Simulation summary

* hexagonal CsRhTe2 in P63/mmc: HSE calculated smallest direct gap 1.26 eV
* trigonal SrCa2O3 in P-3m1: r²SCAN calculated smallest direct gap 4.23 eV
* cubic ZnBe3Se4 in P-43m: HSE calculated smallest direct gap 3.56 eV
* stishovite (SiO2) in P42/mnm: r²SCAN calculated smallest direct gap 6.51 eV; vs lab value: optical gap 8.75 eV (single crystal, 290 K, optical absorption threshold)
* monoclinic TiGeO4 in P2/c: HSE calculated smallest direct gap 4.32 eV, calculated electronic band gap E_g with SOC included 4.01 eV, crystallographic density D_x 5.32 g/cm^3, signed distance to the hull of all other phases (positive above) 43 meV per atom
* Na2AlGeO3N in Pmn21: HSE calculated smallest direct gap 2.81 eV, crystallographic density D_x 3.38 g/cm^3, signed distance to the hull of all other phases (positive above) 214 meV per atom
* hexagonal K2ZrO3 in P63/mcm: HSE06+D3 calculated smallest direct gap 6.03 eV, crystallographic density D_x 4.09 g/cm^3; vs lab value: K2ZrO3 (Pnma): density 3.3 g/cm³ (single crystal, X-ray density, X-ray diffraction)
* tetragonal Ag2ZnSnS4 in I-42m: HSE calculated smallest direct gap 1.34 eV
* monoclinic Hg5S4O14 in C2: HSE calculated smallest direct gap 3.49 eV, calculated electronic band gap E_g with SOC included 3.42 eV
* cubic Zn3BeSe4 in P-43m: B3LYP calculated smallest direct gap 2.98 eV, calculated electronic band gap E_g with SOC included 2.84 eV, crystallographic density D_x 4.83 g/cm^3, signed distance to the hull of all other phases (positive above) 23 meV per atom
* orthorhombic InGaGeAs2 in Imm2: HSE calculated smallest direct gap 0.63 eV
* tetragonal NiO2 in I4/m: r2SCAN+U calculated smallest direct gap 1.12 eV
* orthorhombic AlVO4 in Imma: HSE calculated smallest direct gap 2.65 eV
* orthorhombic Li3Ta3OS2F12 in Cmcm: r2SCANh calculated smallest direct gap 3.75 eV, calculated electronic band gap E_g with SOC included 3.55 eV, crystallographic density D_x 3.64 g/cm^3, signed distance to the hull of all other phases (positive above) 57 meV per atom
* (ClF2)(PF6) in Pcca: HSE calculated smallest direct gap 5.50 eV
* tetragonal LiGa2AsSe2 in I-4m2: r2SCAN+rVV10 calculated smallest direct gap 1.36 eV
* MnAlAsO6 in P312: r2SCAN+U calculated smallest direct gap 2.63 eV, calculated electronic band gap E_g with SOC included 2.44 eV
* tetragonal ordered Mg0.5Zn0.5S in I-42d: HSE calculated smallest direct gap 3.88 eV, crystallographic density D_x 2.99 g/cm^3, signed distance to the hull of all other phases (positive above) 19 meV per atom
* orthorhombic CsVN2 in Immm: HSE calculated smallest direct gap 1.73 eV
* orthorhombic ZnBe2O3 in Cmc21: HSE calculated smallest direct gap 5.79 eV
* hexagonal BaAgP in P63/mmc: r2SCAN+rVV10 calculated smallest direct gap 0.83 eV
* CsBi in P212121: HSE calculated smallest direct gap 0.78 eV
* tetragonal CuHgCdInTe4 in I-4: HSE calculated smallest direct gap 0.80 eV
* orthorhombic GeS in Pnma: HSE calculated smallest direct gap 1.71 eV, calculated electronic band gap E_g with SOC included 1.71 eV; vs lab value: smallest direct gap 1.7 eV (single crystal, 20 K, photoreflectance), band gap 1.65 eV
* rhombohedral Sr2MgCdSn4O12 in R3: HSE calculated smallest direct gap 3.95 eV, crystallographic density D_x 6.09 g/cm^3
* orthorhombic B6TeO12 in Pnnm: HSE calculated smallest direct gap 6.06 eV, calculated electronic band gap E_g with SOC included 5.95 eV, crystallographic density D_x 3.32 g/cm^3, signed distance to the hull of all other phases (positive above) 94 meV per atom
* orthorhombic Mg4HfN4 in Cmcm: HSE calculated smallest direct gap 2.92 eV
* rhombohedral MgGa2N2 in R-3m: HSE calculated smallest direct gap 2.76 eV, calculated electronic band gap E_g with SOC included 2.35 eV
* TlSe-type TlInS2 in I4/mcm: HSE calculated smallest direct gap 1.49 eV, calculated electronic band gap E_g with SOC included 1.28 eV; vs lab value: TlInS2 (monoclinic layered, C2/c): smallest direct gap 2.28 eV (300 K, optical measurements), band gap 2.23 eV (300 K, optical measurements)
* Li2CuTaTe4 in P-42m: HSE calculated smallest direct gap 2.46 eV
* monoclinic TiTaO4 in P21/c: r2SCAN+U calculated smallest direct gap 1.13 eV
* tetragonal LaAlN2 in I-42d: HSE calculated smallest direct gap 3.39 eV, calculated electronic band gap E_g with SOC included 3.17 eV